Ni$_{2}$MnSi in Pm$\bar{3}$m; PET-OMat-S (machine-learned potential) (remark: not the ground state); mean atomic volume: 11.7 Å3/atom
Ta in Im$\bar{3}$m; DFT (PBE); mean atomic volume: 18.3 Å3/atom [experimental value: volume 18.06 Å³/atom (diffraction)]
ordered W$_{0.5}$Mo$_{0.5}$O$_{3}$ in P4cc, -0.75% (001) biaxial strain; DFT (PBEsol); theoretical lowest direct bandgap: 0.844 eV
Pt$_{4}$GeHf in P$\bar{6}$m2; PET-MAD-S 1.6 (machine-learned potential); lowest optical phonon frequency at Γ (imaginary shown as negative): -34.39 cm^-1